DFT results

## discandium carbide in P$\bar{3}$m1, interstitial He (He$_{\mathrm{i}}$)
r²SCAN results
E$_{b}$ of one added He atom: -1.03 eV
V(host + one He atom) − V(host): 2.7 Å^3
change in total magnetic moment of the cell on adding one He atom: 0.88 μ_B

## ordered In₀.₅Ga₀.₅AlO₃ in Pna2₁, No. 33
r²SCAN results
density: 5.38 g/cm³
decomposition energy (negative if stable): 43 meV/atom
E$_{coh}$: 5.54 eV atom⁻¹

## BaRuB in P4/nmm
r²SCAN results
incompressibility: 34 GPa

## Zn$_{3}$BeSe$_{4}$ in P$\bar{4}$3m
the study of doping limits (r²SCAN+rVV10, against HSE06's band edges) results
n-type Fermi-level pinning position below the conduction band edge: 0.51 eV

## GdGaGe in I4$_{1}$md
r²SCAN results
largest atomic magnetic moment: 7.14 μ_B
saturation magnetic polarisation J$_{s}$: 0.00 T
absolute spin polarisation at the Fermi level: 0.00 %
energetic preference for ferromagnetism over the lowest-lying alternative ordering: -19 meV per magnetic atom

## Zr$_{4}$PdGa(111) in P4/mcc
r²SCAN results
surface energy σ: 1.8 J m⁻²

## TaP in Fm-3m, no spin
r²SCAN results
average volume per atom: 16 Å³/atom

## Sc$_{2}$SbTe(10$\bar{1}$0) in P6$_{3}$/mmc
r²SCAN+rVV10 results
surface energy σ: 0.9 J m⁻²

## vacancy-ordered double perovskite caesium hafnium iodide
HSE results
theoretical smallest direct gap: 3.14 eV
theoretical band gap including spin-orbit coupling: 2.89 eV

## cesium hexabromotungstate(V) in I$\bar{4}$m2
r²SCAN results
remark: the magnetic order is undecided
largest atomic magnetic moment: 0.65 μ_B
saturation magnetic polarisation J$_{s}$: 0.04 T
energetic preference for ferromagnetism over the lowest-lying alternative ordering: 1 meV per magnetic atom

## CaGaH$_{5}$ in P2$_{1}$
r²SCAN results
average volume per atom: 13 Å³/atom

## CaAg2Au in I4/mmm
r²SCAN results
heat of formation: -0.3 eV atom⁻¹

## L12 CrPd$_{3}$
r²SCAN results
shear modulus: 57 GPa
modulus of elasticity: 154 GPa

## Ni$_{3}$RhGe$_{8}$(111) in Pm$\bar{3}$m, no spin
RPBE results
surface energy σ: 0.6 J m⁻²

## namansilite (NaMnSi$_{2}$O$_{6}$)
HSE results
average volume per atom: 11 Å³/atom
experiment: volume = 10.60 Å³/atom (diffraction)

## Zr$_{4}$GeSi$_{7}$ in P$\bar{1}$
r²SCAN results
heat of formation: -0.6 eV atom⁻¹

## CuHg2BS4 in I-4
r²SCAN+rVV10 results
density: 6.61 g/cm³
decomposition energy (negative if stable): 33 meV/atom
E$_{coh}$: 3.35 eV atom⁻¹

## Ti$_{2}$GeSi in P2$_{1}$/m, dilute-limit Bi incorporation
r²SCAN results
solution energy of Bi: 2.53 eV
solution enthalpy ΔH$_{sol}$ of Bi at the solid solubility limit: 2.53 eV
relaxation volume of the Bi solute: 12.6 Å^3

## MgRh$_{2}$Sb(221) in Fm$\bar{3}$m
r²SCAN+rVV10 results
surface energy σ: 1.2 J m⁻²

## chalcopyrite CdSnAs2 in I-42d, (103) surface
r²SCAN+rVV10 results
surface energy σ: 0.7 J m⁻²

## SrNi$_{2}$Cd(001) in Pmma
r²SCAN results
surface energy σ: 0.5 J m⁻²

## K2NiF4-type Ba$_{2}$ZrO$_{4}$
an optimally tuned hybrid with spin-orbit coupling results
theoretical VBM–CBM gap: 5.2 eV

## CrNb$_{3}$S$_{6}$(0001) in P6$_{3}$22
r²SCAN results
remark: on (0001), N next to Cr, H to S
NH$_{3}$ dissociation barrier relative to the adsorbed molecule at the r2SCAN level: 1.37 eV
DFT-r2SCAN energy of side-by-side NH$_{3}$ dissociation products: -0.29 eV
r²SCAN transition state energy for dissociative chemisorption of NH$_{3}$: -0.113 eV

## YSc5Pd6 in P4/mmm, (106) surface
r²SCAN results
work function φ: 3.5 eV

## KPt$_{2}$S$_{3}$ in R$\bar{3}$m
r²SCAN+rVV10 results
average volume per atom: 23 Å³/atom
experiment: volume = 22.63 Å³/atom (diffraction)

## wurtzite-stannite copper cadmium germanium sulfide in Pmn2$_{1}$
r²SCAN results
average volume per atom: 20 Å³/atom
experiment: volume = 19.85 Å³/atom (diffraction)

## SrPrInO$_{4}$ in P2$_{1}$2$_{1}$2$_{1}$
r²SCAN results
depth of the in-gap state of the self-trapped hole: 1.44 eV
self-trapping energy E$_{ST}$ of a hole: 0.311 eV

## PrPdZn in P$\bar{6}$2m
r²SCAN results
average vacancy-set energy: 1.34 eV

## Li$_{5}$Mn$_{6}$O$_{12}$ in P1
r²SCAN results
theoretical VBM–CBM gap: 1.1 eV

## Co$_{8}$RhGe$_{8}$Te$_{7}$ in P1
r²SCAN results
average volume per atom: 17 Å³/atom

## magnesium orthotellurate in R3
r²SCAN results
density: 4.65 g/cm³
decomposition energy (negative if stable): 10 meV/atom
E$_{coh}$: 4.77 eV atom⁻¹
experiment: Mg3TeO6 (R-3): density = 4.45 g/cm³ (single crystal, X-ray density, X-ray diffraction)

## NaCl-type barium polonide
r²SCAN+rVV10 results
incompressibility: 29 GPa